DFT (LDA) gives a (10-10)-cut slab of AuCuSb2 (about 11 Å thick, with lead in place of the outermost antimony) a work function of 3.93 eV.
DFT (PBE) predicts that Sc3CuS3Se2 (P-62m) has a hole mass (harmonic mean over directions) of 1.439 m_e, a shear modulus (Hill average) of 3.55 GPa, a Young's modulus (Hill average) of 10.37 GPa, an elastic constant C11 of 67.64 GPa, an elastic constant C12 of 57.21 GPa and an elastic constant C13 of 28.41 GPa.
DFT (PBEsol) predicts that a (100) slab of TiCd (P4/nmm) (4.3 Å thick) has a mean distance to the nearest neighbour of 2.708 Å, a distance between the film's outermost nuclei of 3.020 Å and a shortest distance between two atoms of 2.501 Å.
WC predicts that a (110) slab of 3C-silicon carbide (F-43m) (10.8 Å film with H-terminated surfaces) has an ionization potential of 5.10 eV.
rSCAN gives CsRbGeF6 (F-43m) a volume of 18.7 Å³ per atom.
MACE-MPA-0 (machine-learned potential) gives a (10-10) slab of CdCoO2 (R-3m) (5.3 Å thick) a surface energy of 0.88 J/m².
DFT (LDA) predicts that a two-dimensional structure of orthorhombic silicon diphosphide (Pbam) (2-layer) has a hole mass (harmonic mean over directions) of 1.133 m_e.
DFT (r2SCAN) predicts that a neutral Ga monovacancy (site 4 of 6) in Ga3P2As (Cm) (36-atom supercell) has a mean outward shift of the defect site's first shell of neighbours of -0.143 Å and a largest shift of a host atom of 0.238 Å.
PW91 gives a (10-10) slab of germanium monotelluride (P63/mmc) (18.4 Å thick) (remark: doubtful) a density of states within about 0.2 eV of the Fermi level of 0.175 states/eV per atom.
rSCAN gives Na2Ti2Sb2O (I4/mmm) a density of states within about 0.4 eV of the Fermi level of 0.444 states/eV per atom.
HSE06@PBE predicts that the (100) surface of GaAl2NP2 (I-4m2) (3.7 Å film) has a calculated smallest direct gap of 2.281 eV.
PBE+D3(BJ) predicts that a two-dimensional structure of 1T-hafnium diselenide (P-3m1) (2-layer) has a mean distance to the nearest neighbour of 2.672 Å, a height between the outermost atoms of 9.285 Å and a mean spacing of the layers of 6.108 Å.
DFT (LDA) gives NbW3Se3S5 (Pm) a density of states within about 0.4 eV of the Fermi level of 0.388 states/eV per atom.
DFT (r2SCAN) predicts that the (001) surface of SnGe3 (C2/m) (7.2 Å film, hydrogen-capped) has an electron affinity of 3.71 eV.
hybrid DFT (HSE06) gives a neutral Mo-on-Se antisite (next to 3 W) in WMoSe4 (P-6m2) (24-atom supercell) a calculated widest gap near the Fermi level of 0.745 eV, a calculated gap between filled and empty levels of 0.745 eV, a net spin moment of the cell of 2 μB and a largest spin moment on one atom of 1.916 μB. In experiments on Mo0.5W0.5Se2 (monolayer, P63/mmc), the optical gap is 1.57 eV (monolayer, 300 K, photoluminescence).
PBE+D3(BJ) predicts that a substitutional Sb impurity at the Mo site in WMoS4 (P-6m2) (+2% biaxial strain in the (0001) plane, 1/4 doping) (remark: doubtful) has a net spin moment of the cell of 0.926 μB and a largest spin moment on one atom of 0.191 μB.
hybrid DFT (HSE06) gives a (11-20) slab of HgCd2S2Se (P3m1) (4.3 Å thick) an electron affinity of 3.74 eV.
PBE+D3(BJ) gives a sheet of Bi3SbSeTe5 (Cm) (3 layers) a calculated band gap of 0.33 eV.
DFT (PBE) gives YSc3Al2N6 (C2) (remark: doubtful: the cell and its end members may not have kept one structure) an energy of mixing from Sc2AlN3 and Y2AlN3 in the Immm structure of 24.56 meV/atom.
DFT (PBE) gives a neutral P-on-In antisite in InAlPAs (R3m) (28-atom supercell) a mean outward shift of the defect site's first shell of neighbours of -0.061 Å and a largest shift of a host atom of 0.201 Å.
DFT (PBEsol) predicts that a (010) slab of CdAs (Pbca) (7.8 Å thick) has a calculated band gap of 0.65 eV.
DFT (PBEsol) gives Mg2PCl (P-6m2) a volume of 22.4 Å³ per atom.
DFT (PBEsol) predicts that LuYO3 (C2/m) has an energy of formation of -3.61 eV per atom.
DFT (PBEsol) gives a (0001)-cut slab of gallium (about 12 Å thick, with aluminum in place of the outermost gallium) a mean distance to the nearest neighbour of 2.623 Å, a height between the outermost atoms of 10.43 Å and a distance from a replaced site to the nearest atom of the rest of the film of 2.688 Å.
DFT (PBE) predicts that F substituting for O (site 3 of 4) in Zn4GeSiO8 (P3m1) (1 in 16) has a calculated widest gap near the Fermi level of 1.675 eV and a calculated gap between filled and empty levels of 0.000 eV.
r2SCAN+D4 predicts that a substitutional Cd impurity at the Ga site (site 1 of 3) in Ga6P3Sb2As (P1) (substituted fraction x = 1/18) (remark: doubtful: it includes the strain energy of another functional's geometry) has a substitution energy of 1.05 eV.
PBE+D3(BJ) gives SrCdSbF (P4/nmm) (remark: doubtful: it includes the strain energy of another functional's geometry) an energy of formation of -1.79 eV per atom.
PBE+D3(BJ) predicts that Ga4Se3S (P3m1) has a calculated widest gap near the Fermi level of 0.987 eV and a calculated gap between filled and empty levels of 0.987 eV.
DFT (PBE) gives a (001) slab of RuNiSi2 (P21) (9.1 Å thick) (remark: doubtful: it includes the strain energy of another functional's geometry) a surface energy of 1.82 J/m².
PW91 gives CsPbBrCl2 (P4/mmm) a mean electron mass of 0.23 electron masses.
DFT (PBEsol) predicts that a (10-10)-cut slab of molybdenum phosphide (about 8 Å thick, with carbon in place of the outermost phosphorus) has a work function of 4.32 eV.
DFT (PBEsol) predicts that the (110) surface of L10 NiFe (P4/mmm) (8.7 Å film) has a surface energy of 2.76 J/m².